Computed values

PBEsol gives LaBiIn₂O₆ (lanthanum bismuth indium oxide) [P3̄m1] a volume of 15.3 Å³ per atom.

PBE predicts that LiAu₂CuSe₂ (lithium gold copper selenide) [P6̄m2] has a volume of 17.4 Å³ per atom.

PBEsol predicts that Ru₂GaP (ruthenium gallium phosphide) [P2₁] has a volume of 13.6 Å³ per atom.

PBEsol predicts that Ge₉Si₂C₅ [Pm] (pressurized to 4 GPa) has a volume of 15.5 Å³ per atom.

PBE gives ScNbH₂ (scandium niobium hydride) [Pmmm] (+1.2% equibiaxial strain in (100)) a volume of 11.9 Å³ per atom.

revPBE gives TaSi₂CGe₂ [P3m1] a volume of 18.8 Å³ per atom.

RPBE predicts that TaNbC₂ (tantalum niobium carbide) [P6̄] has a volume of 12.6 Å³ per atom.

PBE predicts that TiNb3Al2C2 [P-3m1] has a volume of 14.4 Å³ per atom.

In experiments on ReSTe (F-43m), the volume is 21.19 Å³/atom (diffraction). r2SCAN+D3(BJ) predicts that ReSTe [R3m] has a volume of 20.9 Å³ per atom.

PET-OMat-S (machine-learned potential) gives BePtS₃ (beryllium platinum sulfide) [Cmcm] (pressurized to 4 GPa) a volume of 17.6 Å³ per atom.

PET-OMAD-S (machine-learned potential) gives ZnGa2S4 [Ama2] a volume of 20.5 Å³ per atom.

WC predicts that Sn₂WSiO₈ [R3m] (pressurized to 2 GPa) has a volume of 26.4 Å³ per atom.